Simulation summary

PBEsol predicts that monoclinic Ta2FeMo2Ni (C2/m) has a volume per atom of 14 Å³ per atom.
PET-OMat-S (machine-learned potential) predicts that orthorhombic NbW2RuC4 (Cmm2) has a volume per atom of 11 Å³ per atom.
MS1 gives cubic Rb2NaRhF6 (Fm-3m) a volume per atom of 16 Å³ per atom. Experiment gives it a volume of 15.31 Å³/atom (diffraction).
HSE06 predicts that SrAu2In (R-3m) has a volume per atom of 26 Å³ per atom.
PET-OMat-S (machine-learned potential) predicts that orthorhombic ordered BaS0.2Se0.8 (Immm) has a volume per atom of 37 Å³ per atom.
r2SCAN gives monoclinic Ba3Sr3P3ICl2 (Cm) a volume per atom of 35 Å³ per atom.
PBEsol predicts that hexagonal Co3Si (P63/mmc) has a volume per atom of 10 Å³ per atom.
PET-OMAD-S (machine-learned potential) gives Sr2Ir2GaGe (P4mm) a volume per atom of 22 Å³ per atom.
HSE06+D3(BJ) predicts that AgHSe (Aem2) (+3% biaxial strain in the (100) plane) (remark: doubtful: it relaxed to a cell whose proportions differ from the given one's by over 8%) has a volume per atom of 20 Å³ per atom.
HSE06 gives trigonal Ti3TaAl2C2 (P3m1) a volume per atom of 14 Å³ per atom.
LDA gives In2AlP2As (I-4m2) a volume per atom of 24 Å³ per atom.
r2SCAN gives monoclinic Ni5Sn (C2/m) a volume per atom of 12 Å³ per atom.
PBEsol predicts that monoclinic InGaAlN3 (Cm) (+0.8% (010) biaxial strain) has a volume per atom of 12 Å³ per atom.
SevenNet-l3i5 (machine-learned potential) gives tetragonal BaCrNiAs2 (I-4m2) (under 8 GPa pressure) (remark: doubtful: it relaxed to a cell whose proportions differ from the given one's by over 8%) a volume per atom of 19 Å³ per atom.
HSE06+D3(BJ) predicts that 1T-SiTe2 (under uniaxial strain of -2% in the [11-20] direction) has a volume per atom of 25 Å³ per atom.
SCAN gives tetragonal ZrRhAu2 (P4/mmm) a volume per atom of 17 Å³ per atom.